Simulation summary

compound	symmetry	case	theory	remark	result	expt.
orthorhombic Ni6In2BiSb	Pmm2	+1% (100) biaxial strain	r2SCAN	-	volume per atom 16.0 A^3/atom	-
rhombohedral Cd7S6Se	R3m	-	MS2	-	electron band mass 0.13 m_0	-
tetragonal RuNiPtAl2	I4mm	-	PBE	-	volume per atom 13.8 A^3/atom	-
cubic ordered Ta0.75Nb0.25C	Pm-3m	(001) in-plane biaxial strain of +2.4%, no out-of-plane cell relaxation	PBE	-	mean NN distance 2.239 Å; shortest Ta–neighbor distance in the first coordination shell 2.239 Å; longest Ta–neighbour distance in the first coordination sphere 2.293 Å	-
cubic PdSb3	Im-3	-	PBEsol	-	electronic DOS in a window of about ±0.4 eV centered on the Fermi energy 0.480 states/eV per atom; modulus of rigidity (Hill average) 27.69 GPa; polycrystalline Young's modulus (Hill) 74.49 GPa; elastic modulus C11 132.9 GPa; elastic modulus C12 53.75 GPa; elastic modulus C44 21.73 GPa	-
cubic CuMn4AlSe8	F-43m	-	LDA	-	electronic DOS in a window of about ±0.4 eV centered on the Fermi energy 0.505 states/eV per atom; spin polarization near the Fermi level 28.87 %; largest atomic spin magnetic moment 3.886 μ_B	-
trigonal SrGaGeH	P3m1	-1% (10-10) biaxial strain	r2SCAN	-	ΔE vs. the undeformed cell 1.730 meV/atom; avg. in-plane stress (+ = tension) -1.183 GPa	-
tetragonal CoNi4Si10	I4/m	under 5 GPa pressure	SCAN	-	electronic DOS in a window of about ±0.4 eV centered on the Fermi energy 0.190 states/eV per atom	-
orthorhombic W2CoPt	Pmm2	under 8 GPa pressure	r2SCAN	-	electronic DOS in a window of about ±0.2 eV centered on the Fermi energy 0.504 states/eV per atom; mean Fermi speed 5.028 10⁵ m/s	-
tetragonal Fe2PtPd9	P4/mmm	-	EAM (force field)	without LO-TO splitting	maximum zone-center phonon frequency (no LO-TO splitting) 224 cm^-1	-
tetragonal Al2Cu	P4/mmm	-	PET-OMat-S (machine-learned potential)	-	formation energy per atom -0.04 eV per atom	Al2Cu (θ, I4/mcm): formation enthalpy = -40.2 kJ/mol
orthorhombic GaTa	Cmmm	-3% axial strain in the [010] direction	MACE-MPA-0 (machine-learned potential)	without LO-TO splitting	maximum zone-center phonon frequency (no LO-TO splitting) 187 cm^-1	-
tetragonal HfTiZr2O8	I-42m	+2% (100) biaxial strain	PET-OMAD-S+D3(BJ) (machine-learned potential)	-	volume per atom 10.9 A^3/atom	-
trigonal RuS2	P-3m1	-	PBE	-	net spin moment 0.18 μB/atom	-
orthorhombic Ca2In2O5	Pmm2	-	r2SCAN	-	computed E_g^dir 1.895 eV	-
hexagonal ScCd2	P6/mmm	under 3 GPa pressure	r2SCAN	-	lowest ω_opt(Γ) (< 0 if imaginary) 62.19 cm^-1	-
trigonal InGaPSb	P3m1	-	PBE	-	a-axis length 4.291 Å; unit cell dimension c 21.20 Å; ρ 4.970 g/cm^3; mean NN distance 2.554 Å	-
CaCo2O4	Pnma	+1% uniaxial strain along [100]	r2SCAN	-	electron band mass 1.92 m_0	-
trigonal Ga4TeSe2S	P3m1	-	GW (G0W0 from PBE)	-	computed band-gap energy 1.11 eV	-
rock-salt ScN	Fm-3m	-	optB88-vdW	-	volume per atom 11.4 A^3/atom	volume = 10.94 Å³/atom (diffraction)
HfTi2O6	C222	-	PBEsol	doubtful: it includes the strain energy of another functional's geometry	formation energy per atom -3.03 eV per atom	-
tetragonal ZrCrN2	P4/mmm	-	PBEsol	-	volume per atom 10.5 A^3/atom	-
marcasite FeTe2	Pnnm	-	PBEsol	without LO-TO splitting	maximum zone-center phonon frequency (no LO-TO splitting) 278 cm^-1	-
HfTaNbN3	Imm2	-	PBE	-	formation energy per atom -1.24 eV per atom	-